Simulation summary

## wurtzite-derived magnesium germanium nitride, -3% biaxial strain in the (001) plane
PBE+D3(BJ) results
volume: 11.5 Å³/atom

## orthorhombic-I hafnium(IV) oxide (No. 61)
MACE-MPA-0 (machine-learned potential) results
volume: 11.7 Å³/atom
experiment: volume 11.04 Å³/atom (diffraction)